Calculated properties

Li2MgO2 [P-3m1] by PBE+D4 (remark: without LO-TO splitting) → maximum zone-center phonon frequency (no LO-TO splitting) 609 cm^-1
Ti2Pt2GeSi [P-4m2], +2.25% shear strain between [001] and [110] by PBEsol (remark: without LO-TO splitting) → maximum zone-center phonon frequency (no LO-TO splitting) 341 cm^-1
TiNi2B [Fm-3m] by PBEsol (remark: without LO-TO splitting) → maximum zone-center phonon frequency (no LO-TO splitting) 315 cm^-1
AlCuNi [P3m1] by PBEsol (remark: without LO-TO splitting) → maximum zone-center phonon frequency (no LO-TO splitting) 346 cm^-1
MoW2Ta [Pmmm] by PBE (remark: without LO-TO splitting) → maximum zone-center phonon frequency (no LO-TO splitting) 247 cm^-1
L12 Al3Lu by PBEsol (remark: without LO-TO splitting) → maximum zone-center phonon frequency (no LO-TO splitting) 291 cm^-1
MoWN2 [P-6m2] by PET-OMat-S (machine-learned potential) (remark: without LO-TO splitting) → maximum zone-center phonon frequency (no LO-TO splitting) 505 cm^-1
MoRu2Al [Fm-3m] by PBEsol (remark: without LO-TO splitting) → maximum zone-center phonon frequency (no LO-TO splitting) 318 cm^-1
ordered Sc0.25Ga0.25Al0.5N [P-42m] by MACE-MPA-0 (machine-learned potential) (remark: without LO-TO splitting) → maximum zone-center phonon frequency (no LO-TO splitting) 692 cm^-1
NiAs-type scandium monotelluride, [0001] axis strained uniaxially by -2.4% by r2SCAN (remark: without LO-TO splitting) → maximum zone-center phonon frequency (no LO-TO splitting) 210 cm^-1
Zn5Ca [P6/mmm] by PBEsol (remark: without LO-TO splitting) → maximum zone-center phonon frequency (no LO-TO splitting) 240 cm^-1
Ca2AsBr [R-3m] by PBEsol+D3 (remark: without LO-TO splitting) → maximum zone-center phonon frequency (no LO-TO splitting) 248 cm^-1
Cu2AgTi [I-4m2] by PBEsol (remark: without LO-TO splitting) → maximum zone-center phonon frequency (no LO-TO splitting) 260 cm^-1
Ti3W3Al2 [R32] by EAM (force field) (remark: without LO-TO splitting) → maximum zone-center phonon frequency (no LO-TO splitting) 361 cm^-1
TiAgIr2 [P4/mmm] by PBEsol (remark: without LO-TO splitting) → maximum zone-center phonon frequency (no LO-TO splitting) 226 cm^-1
CdO [Fm-3m], +1.5% biaxial strain in the (111) plane, other dimensions held by PBEsol (remark: without LO-TO splitting) → maximum zone-center phonon frequency (no LO-TO splitting) 229 cm^-1 [experiment: unstrained CdO (rocksalt, Fm-3m): highest zone-centre phonon = 262 cm⁻¹ (infrared measurements)]
α-diplatinum silicide, under 3 GPa by r2SCAN (remark: without LO-TO splitting) → maximum zone-center phonon frequency (no LO-TO splitting) 343 cm^-1
CsCl-type CdLu [Pm-3m] by PBEsol (remark: without LO-TO splitting) → maximum zone-center phonon frequency (no LO-TO splitting) 116 cm^-1
niobium monoarsenide (NbAs) [I41md] by PBEsol (remark: without LO-TO splitting) → maximum zone-center phonon frequency (no LO-TO splitting) 274 cm^-1 [experiment: highest zone-centre phonon = 268 cm⁻¹ (at room temperature, by Raman spectroscopy, on a single crystal)]
YLiS2 [R-3m] by PET-OMAD-S (machine-learned potential) (remark: without LO-TO splitting) → maximum zone-center phonon frequency (no LO-TO splitting) 304 cm^-1
MgAgAs-type NiLuSb by PBEsol (remark: without LO-TO splitting) → maximum zone-center phonon frequency (no LO-TO splitting) 196 cm^-1
zinc-blende Si0.5Ge0.5 [F-43m] by LDA (remark: without LO-TO splitting) → maximum zone-center phonon frequency (no LO-TO splitting) 416 cm^-1 [experiment: Si0.5Ge0.5 (diamond-type random alloy, Fd-3m): highest zone-centre phonon = 490 cm⁻¹ (film, 300 K, Raman scattering)]
GaAuY [P63/mmc] by PBEsol (remark: without LO-TO splitting) → maximum zone-center phonon frequency (no LO-TO splitting) 206 cm^-1
tetragonal barium dioxide, sheared by +1.5% between the [110] and [001] axes by PBEsol (remark: without LO-TO splitting) → maximum zone-center phonon frequency (no LO-TO splitting) 915 cm^-1 [experiment: unstrained BaO2 (I4/mmm): highest zone-centre phonon = 843 cm⁻¹ (powder, Raman)]